With DFT (PBEsol), we obtain for CaZnPb in P6$_{3}$mc, #186 (at 0.5 gigapascals) (remark: without LO-TO splitting) a highest Γ-point phonon frequency of 210 cm⁻¹.

Calculations on EuOH in R$\bar{3}$m, #166 (ε$_{biax}$ = -4.5% in the (0001) plane) with optPBE-vdW (remark: without LO-TO splitting) yield a highest Γ-point phonon frequency of 953 cm⁻¹.

With hybrid DFT (HSE06), we obtain for L12 VPd$_{3}$ (remark: not the ground state; doubtful; without LO-TO splitting) a highest Γ-point phonon frequency of 197 cm⁻¹.

With SevenNet-l3i5 (machine-learned potential), we obtain for Cu2PS4 in I-42m (+2.4% biaxial strain in the (001) plane) (remark: without LO-TO splitting) a highest Γ-point phonon frequency of 468 cm⁻¹.

As measured, LiF (Fm-3m) has a highest zone-centre phonon of 305.2 cm⁻¹. Calculations on lithium fluoride in P6$_{3}$/mmc, #194 with DFT (LDA) (remark: without LO-TO splitting) yield a highest Γ-point phonon frequency of 475 cm⁻¹.

With Stillinger-Weber (force field), we obtain for ordered Cd$_{0.25}$Zn$_{0.75}$Se$_{0.5}$S$_{0.25}$Te$_{0.25}$ in Cm, #8 (remark: without LO-TO splitting) a highest Γ-point phonon frequency of 408 cm⁻¹.

With DFT (PBEsol), we obtain for SrAg5 in P6/mmm (+1.5% biaxial strain in the (11-20) plane) (remark: without LO-TO splitting) a highest Γ-point phonon frequency of 198 cm⁻¹.

Calculations on Cd3Zn2S4Se in R3m (-1.5% uniaxial strain along [11-20], other dimensions held) with hybrid DFT (HSE06) (remark: without LO-TO splitting) yield a highest Γ-point phonon frequency of 336 cm⁻¹.

Calculations on CsBaCO$_{3}$F in P$\bar{6}$m2, #187 with SevenNet-l3i5 (machine-learned potential) (remark: without LO-TO splitting) yield a highest Γ-point phonon frequency of 1374 cm⁻¹.

Calculations on Ti2MoNi in P4/mmm with DFT (PBEsol) (remark: without LO-TO splitting) yield a highest Γ-point phonon frequency of 309 cm⁻¹.

Calculations on W$_{7}$Ag in C2/m, #12 with EAM (force field) (remark: without LO-TO splitting) yield a highest Γ-point phonon frequency of 236 cm⁻¹.

With DFT (r2SCAN), we obtain for HfVSi$_{2}$O$_{7}$ in C2, #5 (at 3 gigapascals) (remark: without LO-TO splitting) a highest Γ-point phonon frequency of 1208 cm⁻¹.